DFT results

formula & space group & theory & mean atomic volume [Å³ per atom] & experimental value \\
\hline
SrSbO$_{2}$I & Cmcm & HSE06 & 22.4 & - \\
K$_{4}$Li$_{2}$Pr$_{4}$Bi$_{5}$ & P$\bar{3}$m1 & r²SCAN & 41.5 & - \\
Ca$_{4}$CoO$_{5}$ & P2$_{1}$/m & r²SCAN & 13.1 & - \\
CaTiMoO$_{5}$ & Pmn2$_{1}$ & r²SCAN & 13.2 & - \\
FeGa2S4 & I-4 & r²SCAN+rVV10 & 20.8 & FeGa2S4 (P-3m1): volume 19.91 Å³/atom (diffraction) \\
BaCuVS$_{4}$ & Ama2 & PBE & 24.8 & - \\
LaIrC$_{2}$ & Amm2 & r²SCAN & 15.2 & - \\
LiMnAuAl & F$\bar{4}$3m & r²SCAN & 14.8 & - \\
Ca$_{3}$Ir$_{4}$Sn$_{4}$ & I$\bar{4}$3m & r²SCAN & 23.3 & - \\
Ce$_{2}$Co$_{5}$P$_{3}$ & P$\bar{4}$m2 & r²SCAN & 14.3 & - \\
tetragonal AlCsGe2O6 & #88 & r²SCAN+rVV10 & 16.8 & - \\
C15 ThIr$_{2}$ & - & r²SCAN & 18.8 & volume 18.60 Å³/atom (diffraction) \\
Co$_{2}$Ta$_{9}$S$_{6}$ & P$\bar{6}$2m & r²SCAN & 17.8 & - \\
fergusonite lutetium orthotantalate & C2/c & r²SCANh & 11.8 & LuTaO4 (P2/c): volume 11.92 Å³/atom (diffraction) \\
K2MnCl5 & P4/mmm & r²SCAN+U & 29.1 & - \\
BaFe$_{2}$OSe$_{2}$ & Pmmn & r²SCAN+rVV10 & 22.2 & - \\